Calculated properties

## Cs2CuNbSe4 (cesium copper niobium selenide) [Fddd, orthorhombic]
r2SCAN+rVV10 and r2SCAN results
polaron mass for electrons: 7.8 m_0

## ordered Ba1.5Sr0.5Zn [P4/mmm, tetragonal]
r2SCAN results
electric field gradient Vzz at Sr: -1.87 ×10²¹ V/m²
abs(CQ) for Sr: 13.8 MHz
highest NQR transition frequency for Sr: 2.30 MHz
electric field gradient Vzz at Zn: 0.81 ×10²¹ V/m²
abs(CQ) for Zn: 2.40 MHz
highest NQR transition frequency for Zn: 0.720 MHz

## Ca5Ge2N6 [C2/c, monoclinic]
r2SCAN results
hole polaron effective mass: 5.5 m_0

## strontium hexaaluminate (SrAl12O19), negative charge carriers (e⁻)
HSE06+SOC results
thermoelectric power (TEP) at 600 K with doping of 1e+18 per cubic centimetre: -477 μV/K
thermoelectric power (TEP) at 600 K with doping of 1e+19 per cubic centimetre: -282 μV/K
thermoelectric power (TEP) at 600 K with doping of 1e+20 per cubic centimetre: -112 μV/K

## La3Ga5O12 [Ia-3d], at 300 K
r2SCAN results
phonon frequency at which cumulative κ_lat reaches 50% of the total: 44 cm^-1
phonon frequency at which cumulative κ_lat reaches 90% of the total: 94 cm^-1

## Rb2LiNpCl6 (rubidium lithium neptunium chloride) [C2/m, monoclinic]
r2SCAN+rVV10 results
magnetic moment: 0.40 Bohr magnetons per atom

## Mg4Au5In intermetallic [P4/mmm, tetragonal]
r2SCAN results
C44: 11.0 GPa

## tetragonal zirconium(IV) oxide, Cl(i) diffusion, -1 charge state
HSE06 results
remark: The r2SCAN search in the smaller supercell gave a path whose top lies 0.7 eV above this path's highest saddle in that same cell; With this defect the whole of the smaller supercell can distort from the tetragonal structure, and fall in r2SCAN by 1.8 eV
migration energy barrier Em parallel to the (0 0 1) plane: 1.04 eV

## K3Ir2O6 (potassium iridium oxide) [R-3, rhombohedral]
r2SCAN shifted to the HSE06 gap results
direct contribution to the absorption coefficient at 589 nm: 31 per μm

## NbFeSi (niobium iron silicide) [Pnma, orthorhombic]
r2SCAN+SOC results
μ_orb of Nb (spins ∥ b): -0.002 μ_B
μ_orb of Fe (spins ∥ b): 0.068 μ_B
Nb orbital moment for magnetization along the a axis: -0.002 μ_B
Fe orbital moment for magnetization along the a axis: 0.064 μ_B

## junction between Zn0.125Mg0.875S0.875Te0.125 and In0.4375Al0.5625As0.1875P0.8125 (substrate: Ge(110))
HSE06+SOC results
remark: this method failed a lab check: barrier for electrons
conduction band offset (second layer relative to the first layer): -0.183 eV

## Mo2CoRh intermetallic [Pmmm, orthorhombic]
r2SCAN+SOC results
μ_orb of Co (spins ∥ b): 0.050 μ_B

## TiVMn2 intermetallic [P4/mmm, tetragonal]
r2SCAN results
Curie point: 1970 K
mean-field estimate of the ordering temperature: 2890 K
Curie–Weiss temperature: -3900 K
bandwidth of the spin-wave dispersion: 1090 meV
spin-wave stiffness: 4420 meV Å²
micromagnetic exchange stiffness: 36 pJ/m

## Zr3NiIr2Al3 [P-62m]
r2SCAN results
electric field gradient Vzz at Ir: 43.7 ×10²¹ V/m²
electric field gradient asymmetry η at the iridium nucleus: 0.00
abs(CQ) for Ir: 862 MHz
highest NQR transition frequency for Ir: 431 MHz

## V2WMn intermetallic [P4/mmm, tetragonal]
r2SCAN+SOC results
anisotropy constant K: -0.71 MJ/m³
magnetic anisotropy energy (MAE): -0.083 meV per magnetic atom

## FeNbF6 [P-1]
r2SCAN+U results
RMS atomic displacement (F, a axis, 298 K): 0.145 Å
root-mean-square displacement of fluorine atoms along b at 298 K: 0.144 Å
root-mean-square displacement of fluorine along the c axis at 298 K: 0.147 Å

## ordered Sr0.5Ca0.5NiP [P-3m1, trigonal]
r2SCAN results
T_vis of a 10 nm film: 45 %

## Y2ScGa intermetallic [P4/mmm, tetragonal]
r2SCAN results
antiferromagnetic transition temperature: 432 K
mean-field estimate of the ordering temperature: 727 K
Curie–Weiss temperature: 523 K
maximum spin wave speed c_max: 28 km s⁻¹
lowest spin-wave speed c_min: 20 km s⁻¹

## AgVO3·H2O [Pnma, orthorhombic], W at the vanadium position (W(V)), optimal growth conditions for forming the defect
r2SCAN+rVV10 with HSE06 band edges results
remark: further charges may be stable
formation energy (EF = Eg/2): 0.70 eV

## R-phase titanium nickelide [P-3, trigonal]
r2SCAN results
first (lowest) plasmon energy: 14.77 eV
spectral width of the indefinite-permittivity range: 0.00 eV

## Cu2SiS3 [Imm2, orthorhombic]
GW (G₀W₀@r2SCAN) results
computed smallest direct gap: 1.31 eV
computed band gap in the presence of spin-orbit coupling: 1.26 eV
computed lowest direct energy gap with spin–orbit effects: 1.31 eV
experiment: Cu2SiS3 (Cc): band gap = 2.56 eV (powder)

## Sr4SnP (strontium tin phosphide) [P4/mmm, tetragonal]
r2SCAN results
electric field gradient asymmetry η at the strontium nucleus: 0.65
electric field gradient Vzz at Sn: 0.34 ×10²¹ V/m²
electric field gradient asymmetry η at the tin nucleus: 0.15

## Rb3NaV2Cl9 (rubidium sodium vanadium chloride) [C2/m, monoclinic]
r2SCAN+U+rVV10 shifted to the HSE06 gap results
principal refractive index at 589 nm (41° from a): 1.57
refractive index (589 nm, 41° from c): 1.83
refractive index nb at 589 nm: 1.84

## Ba4CoOs2O12 (barium cobalt osmium oxide) [R-3m, rhombohedral], Os-189 Mossbauer data
r2SCAN results
Os Mössbauer quadrupole coupling constant e²qQ: -5.51 mm/s
electric field gradient Vzz at Os: -7.74 ×10²¹ V/m²
electric field gradient asymmetry η at the osmium nucleus: 0.00

## R-3m Bi2GeTe4(0001)/R-3m SrUO4(01-12) stack
r2SCAN+rVV10 with HSE06 band edges results
remark: this method missed its lab check
conduction band offset (film relative to the substrate): -1.51 eV

## ZnO (zinc monoxide), Ge at the Zn position (GeZn), optimal growth conditions for forming the defect
r2SCAN with HSE06 band edges results
remark: further charges may be stable
E_form at the VBM (q = +1): -1.66 eV
E_form at the VBM (q = 0): 0.83 eV

## CuNb13O33 (copper niobium oxide) [C2/m, monoclinic], Cl at the O position (ClO), on the 4i (0.2, 0, 0.53) site
r2SCAN with HSE06 band edges results
remark: further charges may be stable; By its imaginary polar vibration the perfect crystal would distort at 0 K, and these numbers are for the undistorted form
(+1/0) level relative to the valence band maximum: 1.97 eV

## Zr2CoPdCu2In2 [P-4m2, tetragonal]
r2SCAN+SOC results
anisotropy constant K: 0.019 MJ/m³
magnetic anisotropy energy (MAE): 0.015 meV per magnetic atom

## hexagonal germanium(IV) oxide, vacancy–vacancy complex (VO–VO)
HSE06 results
remark: v_O–v_O(+4) may not be converged
metastable (+4/+3) level relative to the valence band maximum: 3.08 eV
metastable (+4/+3) level's depth below the conduction band minimum: 2.47 eV

## Mg3Rh2IrIn3 intermetallic [P-62m, hexagonal]
r2SCAN results
abs(CQ) for Ir: 52.7 MHz
highest NQR transition frequency for Ir: 26.3 MHz

## V9Sb7O32 [P-1, triclinic]
r2SCAN+U shifted to the HSE06 gap results
direct contribution to the absorption coefficient at 589 nm: 7.8 per μm

## Ti3WMn2 [P4/mmm]
r2SCAN+SOC results
m_orb(Mn) for M ∥ c: 0.005 μ_B
Mn orbital moment for magnetization along the a axis: 0.004 μ_B